Computed values

crystal  symmetry  case  experiment  functional  volume per atom [Å^3/atom]
ScN (scandium(III) nitride)  Fm-3m  under uniaxial strain of +2% in the [111] direction  unstrained ScN (Fm-3m): volume = 10.94 Å³/atom (diffraction)  GGA-PBEsol  11.3